DFT results

## Mg<sub>3</sub>Cd<sub>3</sub>SeTe<sub>5</sub> (P3m1)
DFT (r2SCAN) results
lattice parameter a: 4.556 Å
c lattice constant: 22.26 Å

## Y<sub>2</sub>Te<sub>5</sub> (P2<sub>1</sub>/m), Se<sub>Te</sub> defect (site 4 of 5), 1 in 20
PBE+D3(BJ) results
lattice parameter a: 4.319 Å
unit cell dimension b: 4.304 Å
c lattice constant: 21.48 Å
mean distance between the dopant and its 5 nearest neighbours: 3.134 Å
change in cell volume per atom: -0.873 %

## WMoTe4, sheet
DFT (PBEsol) results
lattice parameter a: 3.494 Å
unit cell dimension b: 6.052 Å
mean nearest-neighbour (NN) spacing: 2.708 Å
vertical height h between the lowest and highest atoms: 3.618 Å
average nearest-neighbor distance around Te (CN = 3): 2.709 Å

## MgGeO<sub>3</sub> (C2/m)
DFT (PBE) results
lattice parameter a: 12.11 Å
unit cell dimension b: 3.031 Å
c lattice constant: 6.182 Å
density: 4.412 g/cm3
mean nearest-neighbour (NN) spacing: 1.876 Å
lattice parameter β (conventional cell): 106.0 °
experiment: MgGeO3 (ilmenite, R-3): density = 4.97 g/cm³

## ordered W<sub>0.75</sub>Mo<sub>0.25</sub>Si<sub>2</sub> (Immm)
DFT (PBE) results
lattice parameter a: 4.565 Å
unit cell dimension b: 7.866 Å
c lattice constant: 9.128 Å
density: 8.837 g/cm3
mean nearest-neighbour (NN) spacing: 2.607 Å
minimum nearest-neighbour distance: 2.595 Å

## InAl3C3 (P-6m2), N substituting for C (5-fold site), 4.76% N
DFT (LDA) results
lattice parameter a: 3.369 Å
c lattice constant: 9.375 Å
mean distance between the dopant and its 5 nearest neighbours: 2.036 Å
change in cell volume per atom: -0.659 %

## beta-AgMgSb (P4/nmm), Si<sub>Sb</sub> defect, 1 in 8
DFT (PBE) results
lattice parameter a: 4.432 Å
c lattice constant: 6.825 Å
mean distance between the dopant and its 9 nearest neighbours: 2.869 Å
change in cell volume per atom: -2.030 %

## ordered In<sub>0.5</sub>Ga<sub>1.5</sub>O<sub>3</sub> (Cm), N<sub>O</sub> defect (site 1 of 6), 16.7% N
DFT (PBEsol) results
remark: doubtful
lattice parameter a: 11.33 Å
unit cell dimension b: 3.122 Å
change in cell volume per atom: -5.558 %

## brunogeierite (GeFe<sub>2</sub>O<sub>4</sub>), Ga<sub>Ge</sub> defect, 1 in 4
DFT (PBE) results
lattice parameter a: 8.458 Å
mean distance between the dopant and its 4 nearest neighbours: 1.880 Å
change in cell volume per atom: 0.149 %

## ordered WS<sub>0.5</sub>Te<sub>1.5</sub> (P3m1)
rev-vdW-DF2 results
lattice parameter a: 3.438 Å
c lattice constant: 13.67 Å

## NbWMo<sub>2</sub>Se<sub>8</sub> (P-6m2), S<sub>Se</sub> defect (site 4 of 4), 1 in 24
r2SCAN+D3(BJ) results
lattice parameter a: 3.333 Å
c lattice constant: 25.87 Å
mean distance between the dopant and its 3 nearest neighbours: 2.414 Å
change in cell volume per atom: -0.519 %

## fluorite-type CoSi2 (Fm-3m)
DFT (PBEsol) results
lattice parameter a: 5.310 Å
experiment: a = 5.365 Å (diffraction)

## Cd4S3Te (Amm2), I substituting for S (site 2 of 2), 8.33% I
DFT (PBE) results
lattice parameter a: 4.375 Å
unit cell dimension b: 8.713 Å
c lattice constant: 12.37 Å
mean distance between the dopant and its 4 nearest neighbours: 3.070 Å
change in cell volume per atom: 3.594 %

## SnSSe (P3m1)
PBE+D3(BJ) results
lattice parameter a: 3.748 Å
c lattice constant: 11.87 Å

## TiSnSSe3, As substituting for S in a sheet, 1 in 6
DFT (PBE) results
lattice parameter a: 3.668 Å
unit cell dimension b: 6.649 Å
vertical height h between the lowest and highest atoms: 3.714 Å
mean distance between the dopant and its 2 nearest neighbours: 2.446 Å
relative change in area per atom: 2.044 %

## BN (P3m1), Be substituting for B (site 1 of 2), under +1% of biaxial strain in the (0001) plane, 5.56% Be
rev-vdW-DF2 results
lattice parameter a: 2.536 Å
c lattice constant: 6.450 Å
mean distance between the dopant and its 3 nearest neighbours: 1.554 Å
change in cell volume per atom: -0.442 %

## NaNbWO6 (R3)
DFT (PBE) results
lattice parameter a: 5.497 Å
c lattice constant: 13.65 Å

## ordered Ge<sub>0.375</sub>Si<sub>0.625</sub> (R3m)
DFT (PBEsol) results
lattice parameter a: 3.903 Å
c lattice constant: 38.16 Å

## anosovite-type Ta<sub>3</sub>N<sub>5</sub>
DFT (PBEsol) results
lattice parameter a: 3.884 Å
unit cell dimension b: 10.22 Å
c lattice constant: 10.24 Å
density: 10.01 g/cm3
mean nearest-neighbour (NN) spacing: 1.996 Å
minimum nearest-neighbour distance: 1.951 Å
experiment: a = 3.893, b = 10.264, c = 10.264 Å (diffraction, on the paper's own axes), density = 9.85 g/cm³

## In<sub>3</sub>GaAlP<sub>5</sub> (Imm2), Se<sub>P</sub> defect (site 5 of 5), 20% Se
DFT (r2SCAN) results
lattice parameter a: 4.045 Å
unit cell dimension b: 4.087 Å
c lattice constant: 29.86 Å
mean distance between the dopant and its 4 nearest neighbours: 2.676 Å
change in cell volume per atom: 5.300 %

## In<sub>2</sub>GaAlO<sub>6</sub> (R3), Hg<sub>Al</sub> defect, 1 in 4
DFT (PBE) results
lattice parameter a: 5.302 Å
c lattice constant: 14.32 Å
mean distance between the dopant and its 6 nearest neighbours: 2.263 Å
change in cell volume per atom: 3.571 %

## YScTa<sub>2</sub>O<sub>8</sub> (P2)
DFT (PBEsol) results
lattice parameter a: 4.958 Å
unit cell dimension b: 5.642 Å
c lattice constant: 5.173 Å
density: 7.171 g/cm3
mean nearest-neighbour (NN) spacing: 1.964 Å
lattice parameter β (conventional cell): 93.48 °

## Rh₂NdSi₂ (#139)
DFT (PBEsol) results
lattice parameter a: 4.058 Å
c lattice constant: 10.09 Å
experiment: a = 4.049, c = 10.12 Å (diffraction)

## PbSnTeSe (P4/mmm)
DFT (PBEsol) results
lattice parameter a: 4.407 Å
c lattice constant: 6.205 Å
density: 7.338 g/cm3
mean nearest-neighbour (NN) spacing: 3.102 Å
average nearest-neighbor distance around Te (CN = 6): 3.111 Å
average nearest-neighbor distance around Se (CN = 6): 3.111 Å

## Pt3PdGeSi3 (Pm), Al substituting for Si (next to 2 Ge, 1 Pd and 5 Pt), 8.33% Al
DFT (PBEsol) results
lattice parameter a: 5.617 Å
unit cell dimension b: 3.586 Å
c lattice constant: 6.038 Å
mean distance between the dopant and its 8 nearest neighbours: 2.654 Å
change in cell volume per atom: 0.192 %

## InGaPSb (R3m)
DFT (PBEsol) results
lattice parameter a: 4.213 Å
c lattice constant: 21.12 Å
density: 5.174 g/cm3
mean nearest-neighbour (NN) spacing: 2.552 Å
minimum nearest-neighbour distance: 2.512 Å

## β1-NiZn
DFT (PBE) results
lattice parameter a: 2.709 Å
c lattice constant: 3.278 Å
density: 8.563 g/cm3
mean nearest-neighbour (NN) spacing: 2.521 Å
minimum nearest-neighbour distance: 2.521 Å
experiment: a = 2.747, c = 3.178 Å (tetragonally distorted CsCl type)

## NiAl5 (C2/m)
DFT (PBE) results
lattice parameter a: 14.13 Å
unit cell dimension b: 2.850 Å
c lattice constant: 4.735 Å
density: 3.573 g/cm3
mean nearest-neighbour (NN) spacing: 2.665 Å
lattice parameter β (conventional cell): 109.3 °

## Li<sub>4</sub>BaNaSi<sub>2</sub> (Pmm2), Ga<sub>Li</sub> defect (site 2 of 2), 12.5% Ga
DFT (PBE) results
lattice parameter a: 4.540 Å
unit cell dimension b: 6.268 Å
c lattice constant: 6.419 Å
mean distance between the dopant and its 6 nearest neighbours: 2.649 Å
change in cell volume per atom: -0.724 %

## Ba3CaF4Cl4 (I4mm)
DFT (r2SCAN) results
lattice parameter a: 6.089 Å
c lattice constant: 14.35 Å

## Ta<sub>2</sub>O<sub>5</sub>, film with its surfaces parallel to the (010) planes, about 13 Å thick
DFT (PBEsol) results
lattice parameter a: 3.845 Å
unit cell dimension b: 3.867 Å
mean nearest-neighbour (NN) spacing: 1.929 Å
vertical height h between the lowest and highest atoms: 11.01 Å

## ordered Al<sub>0.8</sub>Ga<sub>0.2</sub>As (Cm)
DFT (r2SCAN) results
lattice parameter a: 6.944 Å
unit cell dimension b: 4.021 Å
c lattice constant: 16.52 Å
density: 4.015 g/cm3
mean nearest-neighbour (NN) spacing: 2.455 Å
average nearest-neighbor distance around Al (CN = 4): 2.457 Å